MACE-MPA-0 (machine-learned potential) run on HfMg2GeO6 in R3 finished: shear modulus (Hill average) = 79.07 GPa, Young's modulus (Hill average) = 200.3 GPa, elastic constant C11 = 287.7 GPa, elastic constant C12 = 111.5 GPa, elastic constant C13 = 70.86 GPa, elastic constant C33 = 223.6 GPa
DFT (PBE) run on cubic PbZrO3 in Pm-3m finished: shear modulus (Hill average) = 76.44 GPa, Young's modulus (Hill average) = 196.7 GPa, elastic constant C11 = 287.8 GPa, elastic constant C12 = 86.90 GPa, elastic constant C44 = 63.60 GPa; vs observed: C11 180 GPa (cubic perovskite, single crystal, paraelectric phase, just above Tc, slightly clamped, Brillouin light scattering), C44 62.6 GPa (cubic perovskite, single crystal, paraelectric phase, close to the antiferroelectric transition temperature, Brillouin light scattering)
PET-OMat-S (machine-learned potential) run on Ga6CrLaSm in F-43m finished: shear modulus (Hill average) = 27.11 GPa, Young's modulus (Hill average) = 71.95 GPa, elastic constant C11 = 148.8 GPa, elastic constant C12 = 29.75 GPa, elastic constant C44 = 15.01 GPa
MACE-MPA-0 (machine-learned potential) run on PdMo3 in Pm-3m finished: shear modulus (Hill average) = 55.82 GPa, Young's modulus (Hill average) = 155.3 GPa, elastic constant C11 = 277.9 GPa, elastic constant C12 = 216.4 GPa, elastic constant C44 = 83.12 GPa, Poisson's ratio (Hill average) = 0.391
PET-MAD-S 1.6 (machine-learned potential) run on ordered Ge0.5Sn0.5O2 in Cmmm finished: shear modulus (Hill average) = 118.9 GPa, Young's modulus (Hill average) = 302.7 GPa, Poisson's ratio (Hill average) = 0.272, longitudinal speed of sound in a polycrystal = 7.580 km/s, transverse speed of sound in a polycrystal = 4.240 km/s, elastic Debye temperature = 638.1 K
PET-OMAD-S (machine-learned potential) run on CaF2 in Pnnm finished: shear modulus (Hill average) = 24.14 GPa, Young's modulus (Hill average) = 64.66 GPa, Poisson's ratio (Hill average) = 0.340, longitudinal speed of sound in a polycrystal = 5.998 km/s, transverse speed of sound in a polycrystal = 2.957 km/s, elastic Debye temperature = 395.1 K; vs observed: CaF2 (Fm-3m): Young's modulus 110 GPa; CaF2 (fluorite, Fm-3m): shear modulus 42.5 GPa, longitudinal speed of sound 6.68 km/s (isotropic polycrystal average), transverse speed of sound 3.62 km/s; CaF2 (phase not stated): Poisson's ratio 0.282 (polycrystal, 195 K, Hill average computed from single-crystal elastic constants), Debye temperature 474 K (17 to 328 K, calorimetric, mean value fitted over temperature range)
PET-MAD-S 1.6 (machine-learned potential) run on ordered Mg0.5Hg0.5S in R3m finished: shear modulus (Hill average) = 16.06 GPa, Young's modulus (Hill average) = 43.99 GPa, elastic constant C11 = 83.08 GPa, elastic constant C12 = 46.55 GPa, elastic constant C13 = 39.53 GPa, elastic constant C33 = 87.33 GPa
GFN1-xTB (tight binding) run on ordered Si0.5Ge0.5 in I-4m2 finished: shear modulus (Hill average) = 40.13 GPa, Young's modulus (Hill average) = 102.9 GPa, elastic constant C11 = 138.3 GPa, elastic constant C12 = 40.12 GPa, elastic constant C13 = 58.93 GPa
PET-OMat-S (machine-learned potential) run on SnAl3Ni4 in Im-3m finished: shear modulus (Hill average) = 57.84 GPa, Young's modulus (Hill average) = 153.6 GPa, elastic constant C11 = 186.9 GPa, elastic constant C12 = 129.8 GPa, elastic constant C44 = 92.44 GPa, Poisson's ratio (Hill average) = 0.328
PET-OMAD-S (machine-learned potential) run on Ti2WHf3N6 in C2/m finished: shear modulus (Hill average) = 145.0 GPa, Young's modulus (Hill average) = 371.4 GPa, Poisson's ratio (Hill average) = 0.281, longitudinal speed of sound in a polycrystal = 6.336 km/s, transverse speed of sound in a polycrystal = 3.498 km/s, elastic Debye temperature = 529.9 K
MACE-MPA-0 (machine-learned potential) run on GaBP2 in P3m1 finished: shear modulus (Hill average) = 46.19 GPa, Young's modulus (Hill average) = 119.0 GPa, elastic constant C11 = 132.0 GPa, elastic constant C12 = 57.19 GPa, elastic constant C13 = 62.03 GPa, elastic constant C33 = 248.7 GPa
MEAM (force field) run on Li in Im-3m finished: shear modulus (Hill average) = 10.20 GPa, Young's modulus (Hill average) = 25.18 GPa, elastic constant C11 = 23.30 GPa, elastic constant C12 = 12.07 GPa, elastic constant C44 = 15.20 GPa; vs observed: shear modulus 4.2 GPa (β (bcc, A2)), Young's modulus 11.47 GPa, C11 13.4 GPa (bcc, single crystal), C12 11.4 GPa (single crystal, 298 K, adiabatic), C44 8.8 GPa (bcc, 298 K)
DFT (PBE) run on WO3 in Pm-3m finished: shear modulus (Hill average) = 125.9 GPa, Young's modulus (Hill average) = 319.8 GPa, energy relative to the P4/nmm structure = 23.42 meV/atom, Poisson's ratio (Hill average) = 0.270, longitudinal speed of sound in a polycrystal = 7.654 km/s
DFT-LDA run on sphalerite (ZnS) finished: shear modulus (Hill average) = 34.47 GPa, Young's modulus (Hill average) = 90.79 GPa, elastic constant C11 = 110.5 GPa, elastic constant C12 = 68.83 GPa, elastic constant C44 = 48.31 GPa; vs observed: shear modulus 31.5 GPa (sphalerite, 298 K, isotropic average), Young's modulus 75 GPa (zincblende), C11 104.6 GPa (zincblende, 300 K), C12 65 GPa (cubic, single crystal), C44 46.3 GPa (zinc blende)
PET-MAD-S 1.6 (machine-learned potential) run on Zr5TiN6 in C2/m finished: shear modulus (Hill average) = 133.4 GPa, Young's modulus (Hill average) = 331.1 GPa, Poisson's ratio (Hill average) = 0.241, longitudinal speed of sound in a polycrystal = 7.523 km/s, transverse speed of sound in a polycrystal = 4.394 km/s, elastic Debye temperature = 637.7 K
MACE-MPA-0 (machine-learned potential) run on Al2In4As3Sb3 in C2 finished: shear modulus (Hill average) = 21.28 GPa, Young's modulus (Hill average) = 55.68 GPa, Poisson's ratio (Hill average) = 0.308, Vickers hardness (empirical estimate) = 3.214 GPa, longitudinal speed of sound in a polycrystal = 3.910 km/s, transverse speed of sound in a polycrystal = 2.059 km/s